First-principles data

| Formula | Space group | Case | Functional | Result | measured |
|---|---|---|---|---|---|
| Cr2TiS4 | C2/m | (001) surface, 5.3 Å film | r2SCAN+rVV10 | net spin moment 0.9 μ_B/atom | - |
| PtRb2Cl3Br3 | R3m, no. 160 | - | PET-OMAD-S (machine-learned potential) | bulk modulus B 15 GPa | - |
| orthorhombic tridymite (silica) | C2221, no. 20 | (110) slab, d_slab = 4.4 Å | HSE06@PBE | theoretical bandgap 7.2 eV | bulk SiO2 (amorphous, fused silica): band gap 8.7 eV |
| cuprous oxide (Cu2O) | Pn-3m, no. 224 | (111) slab, d_slab = 5.0 Å | hybrid DFT (HSE06) | EA 4.1 eV | Cu2O (Pn-3m): electron affinity 3.1 eV (approximate value) |
| MAX-phase GaTi2C | - | neutral point defect Vac_C, pure-element reservoirs, 32-atom supercell | DFT-PBEsol | energy of formation 3.1 eV | - |
| ordered Ta0.5Nb0.5N | P-3m1, no. 164 | - | WC | N(E) within ~0.2 eV of EF 0.280 states/eV per atom; average band velocity magnitude at EF 4.458 10⁵ m/s | - |
| L12 FePd3 | - | - | DFT (r2SCAN) | N(E) within ~0.2 eV of EF 0.608 states/eV per atom; average band velocity magnitude at EF 3.934 10⁵ m/s; degree of spin polarisation around EF -47.99 %; maximum local spin moment 3.480 μB | ordered moment 2.86 μB (Cu3Au type, for Fe) |
| Si2GeSn | P3m1 | Bi substituting for Sn (site 2 of 2), 1 in 8 | DFT-PBEsol | N(E) within ~0.4 eV of EF 0.138 states/eV per atom | - |
| hexagonal lanthanum chloride | - | (0001) slab, d_slab = 6.5 Å | r2SCAN+D4 | theoretical bandgap 4.2 eV | bulk LaCl3 (P63/m): optical gap 6.53 eV (10 K, luminescence excitation spectrum) |
| marcasite sodium superoxide | - | - | DFT-PBEsol | lattice constant a 4.579 Å; b lattice parameter 5.544 Å; cell parameter along the c axis 2.906 Å; density 2.475 g/cc; average nearest-neighbour interatomic distance 1.675 Å; minimum interatomic distance 1.336 Å | a = 4.26, b = 5.54, c = 3.44 Å (diffraction, on the paper's own axes), density 2.25 g/cm³ (marcasite type (III), below -77 C) |
| molybdenum diselenide (MoSe2) | - | 2D sheet | hybrid DFT (HSE06) | VBM depth below vacuum 5.7 eV | - |
| TiNi2AuZn2 | P4mm | (110) surface, 4.2 Å film | revPBE | theoretical bandgap 0.0 eV | - |